compound, symmetry, case, functional, remark, top zone-centre optical mode [cm⁻¹], experiment
MoNa2O2Se2, "C2/c, #15", -, SevenNet-l3i5 (machine-learned potential), doubtful: it relaxed to a cell whose proportions differ from the given one's by over 8%; without LO-TO splitting, 932, -
InNb3Zn2, "P4/mmm, #123", -, MACE-MPA-0 (machine-learned potential), without LO-TO splitting, 214, -
Nb2TiV, "F-43m, #216", -, MACE-MPA-0 (machine-learned potential), without LO-TO splitting, 199, -
cubic AsGa, -, +4.5% [001]/[110] shear strain, AM05, without LO-TO splitting, 271, unstrained AsGa (F-43m): highest zone-centre phonon = 267.5 cm⁻¹ (zone-centre TO phonon)